Calculated properties

formula; space group; system; functional; remark; result; observed
(101)-oriented t-LaNbO4 surface; -; 4.9 Å slab; r2SCAN; -; computed band gap E_g 4.90 eV; bulk LaNbO4 (monoclinic fergusonite, C2/c): band gap 4.35 eV (powder, UV-vis diffuse reflectance)
ZrTiPd; P4/mmm; (101) surface, 12.2 Å film; MVS; -; computed band gap E_g 0.00 eV; -
ordered Ga2.5Al1.5N3As; P3m1; -; HSE06; -; mean density of states in a window of roughly ±0.4 eV centred on E_F 0.075 states/eV per atom; -
SbSe2; -; neutral selenium-site vacancy (V(Se)) in a sheet, Se-rich limit, 48-atom supercell; PBEsol; doubtful; E_f 0.14 eV; -
ordered Hf0.25Zr0.25Ti0.5N; R-3m; substitutional tungsten impurity at the hafnium site (W(Hf)), sublattice concentration 1/4; PBEsol; -; ΔE_sub 3.35 eV; -
BaY2S3; P-3m1; -; PBEsol; -; mean density of states in a window of roughly ±0.4 eV centred on E_F 0.366 states/eV per atom; -
(110)-oriented NbRu2Fe surface; P4/mmm; 8.8 Å slab; mBEEF; -; workfunction 4.68 eV; -
(010)-oriented CoPSe surface; Pca2_1; 11.1 Å slab; r2SCAN+rVV10; -; E_vac − E_VBM 5.49 eV; -
(010)-oriented Ca5ZnO6 surface; C2/m; 14.9 Å slab; SevenNet-0 (machine-learned potential); -; surface energy 1.22 J/m2; -
(100)-oriented LaRuSn3 surface; I4mm; 4.7 Å slab; HSE06; doubtful; mean density of states in a window of roughly ±0.2 eV centred on E_F 0.346 states/eV per atom; -
(11-20)-oriented ordered Hg0.2Zn0.8S0.2Te0.8 surface; R3m; 8.5 Å slab; HISS+SOC; doubtful: it includes the strain energy of another functional's geometry; surface energy 0.19 J/m2; -
KInS; Cmcm; (001) surface, 15.0 Å film; PET-OMAD-S (machine-learned potential); -; surface energy 0.25 J/m2; -
NiMoAlB2; C2/m; -; PBEsol; -; mean density of states in a window of roughly ±0.4 eV centred on E_F 0.375 states/eV per atom; -
Cs2AgAuBr6; I4/mmm; -; optB88-vdW; -; volume per atom 32.1 Å³/atom; -
(010)-oriented Ag2HgGeS3Te surface; Cm; 8.0 Å slab; HISS; -; E_vac − E_VBM 6.77 eV; -
SrTeSe; Cc; -; r2SCAN; -; "crystallographic density D_x 4.889 g/cm^3; average nearest-neighbour interatomic distance 2.851 Å; mean Se NN distance 2.639 Å; mean Te NN distance 2.639 Å"; -
KSrNb2O6; Cmmm; -; PBEsol+DMFT; -; "largest persistent d-electron local moment in the paramagnet 0.112 Bohr magnetons; largest instantaneous d-shell magnetic moment 1.420 Bohr magnetons"; -
(100)-oriented SrPdMnGe2 surface; I-4m2; 4.3 Å slab; LDA+SOC; -; "mean density of states in a window of roughly ±0.2 eV centred on E_F 0.676 states/eV per atom; maximum atom-resolved spin moment 3.290 Bohr magnetons; maximum absolute local orbital moment 0.022 Bohr magnetons"; -
PbCdSeTe; P1; neutral Te-on-Cd antisite (site 2 of 3), 36-atom cell, from the pure elements; MACE-MPA-0 (machine-learned potential); doubtful: it includes the strain energy of another functional's geometry; E_f 1.56 eV; -
PtPd2Te6; P-3m1; substitutional iodine impurity at the tellurium site (I(Te)) (site 2 of 3), sublattice concentration 1/24; PBEsol; -; mean density of states in a window of roughly ±0.4 eV centred on E_F 0.460 states/eV per atom; -
Fe4CoAl; P4/mmm; -; EAM (force field); doubtful: it relaxed to a cell whose proportions differ from the given one's by over 8%; lowest optical-branch frequency at the BZ center (negative for an imaginary mode) 126.0 cm^-1; -
(110)-oriented Cu3BiS4 surface; Pmn2_1; 9.9 Å slab; r2SCAN; -; surface energy 0.29 J/m2; -
(101)-oriented CaLaCo4Ge4 surface; P4/mmm; 14.8 Å slab; HSE06; doubtful: it includes the strain energy of another functional's geometry; surface energy 1.62 J/m2; -
(110)-oriented B2 LiTl surface; -; 12.1 Å slab; HSE06; doubtful: it includes the strain energy of another functional's geometry; surface energy 0.55 J/m2; -
alpha-SrCN2; -; substitutional germanium impurity at the nitrogen site (Ge(N)) (site 1 of 2), sublattice concentration 1/16; WC; -; "total spin magnetic moment of the cell 1 Bohr magnetons; maximum atom-resolved spin moment 0.525 Bohr magnetons"; -
(100)-oriented TiSiO4 surface; P-42_1m; 4.4 Å slab; PBEsol; -; surface energy 0.80 J/m2; -
SnZrO3; R-3; sheet, 1 layer; HSE06; -; conduction band minimum below the vacuum level 2.03 eV; -
(100)-oriented HfTi2O surface; Cmmm; 4.6 Å slab; HSE06; -; workfunction 3.87 eV; -
(0001)-oriented AlP3 surface; R-3m; 9.1 Å slab; HSE12; -; computed E_g (direct) 1.346 eV; -
CoNi3Al4; Pmmm; Li substituting for Ni (site 2 of 2), 1 in 12; r2SCAN; -; "degree of spin polarisation around E_F -10.80 %; maximum atom-resolved spin moment 1.011 Bohr magnetons"; -
(001)-oriented NbIr surface; P2_1/m; 14.6 Å slab; HSE06; -; workfunction 4.05 eV; -
cubic Hf3N4; -; -; mBJ; -; "computed widest band gap in the vicinity of the Fermi level 1.922 eV; computed energy gap between occupied and unoccupied states 1.922 eV"; band gap 2.05 eV (soft X-ray absorption and emission spectroscopy)